Calculated properties

rutile tin(IV) oxide (5 GPa) was studied in rigid-ion Morse (force field), where its average volume per atom equals 11.7 Å3/atom. In experiments on SnO2 (P42/mnm) at ambient pressure, the volume is 11.91 Å³/atom (diffraction).

HfTi₂S₆ (R3̄) (in the HfZr₂S₆ lattice) was studied in DD-r2SCANH (remark: doubtful: the cells may differ in a second way, such as a distortion that only some of them made, so their differences needn't come from the stated change), where its theoretical energy gap equals 1.43 eV.